As3Rb3Zn2 (Amm2, No. 38) by DFT (r2SCAN) → formation energy per atom -0.35 eV per atom
CdI2O6 (P1, No. 1) by DFT-PBEsol → formation energy per atom -0.58 eV per atom
CsGaO2 (Ima2, No. 46) by DFT (r2SCAN) → formation energy per atom -1.98 eV per atom
Na3SbSe3 (P213) by r2SCAN+rVV10 → formation energy per atom -0.99 eV per atom
BaPbSe2 (R-3m, No. 166) by r2SCAN+rVV10 → formation energy per atom -1.51 eV per atom
GeS5Sr4 (P2_1/m, No. 11) by r2SCAN+rVV10 → formation energy per atom -2.03 eV per atom
IrNiRh (Imm2, No. 44) by DFT (r2SCAN) → formation energy per atom 0.02 eV per atom
Al2C3PaY (P2/m, No. 10) by DFT (r2SCAN) → formation energy per atom -0.47 eV per atom
HNb3 (I-4m2, No. 119) by DFT (r2SCAN) → formation energy per atom -0.12 eV per atom
Rb2Hg3Sn2F12 (R-3) by r2SCAN+rVV10 → formation energy per atom -2.44 eV per atom
Cu2LiSi (Fm-3m, No. 225) by DFT-PBE → formation energy per atom -0.23 eV per atom
CuLi2O2 (C2/m, No. 12) by DFT (r2SCAN) → formation energy per atom -1.52 eV per atom [measured: CuLi2O2 (Immm): formation enthalpy -780.6 kJ/mol, or -1.618 eV/atom (powder, 298 K, HCl solution calorimetry at room temperature)]
Th2As2O (P21/c) by DFT (r2SCAN) → formation energy per atom -2.23 eV per atom
PdZrSe2S2 (P-3m1) by r2SCAN+rVV10 → formation energy per atom -1.04 eV per atom
AlFe3H (Pm-3m, No. 221) by DFT (r2SCAN) → formation energy per atom -0.12 eV per atom
H2MoTa2 (C2/m, No. 12) by DFT-PBEsol → formation energy per atom -0.18 eV per atom
Ba2CdAs2 (Cmc21) by r2SCAN+rVV10 → formation energy per atom -1.16 eV per atom
Be2N2Zn (R-3m, No. 166) by DFT (r2SCAN) → formation energy per atom -0.71 eV per atom
O24Pr4Rh7Sc5 (P-1, No. 2) by DFT (r2SCAN) → formation energy per atom -2.49 eV per atom
BaF6Hf (R-3, No. 148) by DFT (r2SCAN) → formation energy per atom -4.16 eV per atom
B3C2Y2 (Cmmm, No. 65) by DFT (r2SCAN) → formation energy per atom -0.60 eV per atom
CuLaSi (P6_3/mmc, No. 194) by r2SCAN+rVV10 → formation energy per atom -0.67 eV per atom
RbLi6Te (P4/mmm) by r2SCAN+rVV10 → formation energy per atom -0.26 eV per atom
Ba2Br6Hg (P31m, No. 157) by r2SCAN+rVV10 → formation energy per atom -1.75 eV per atom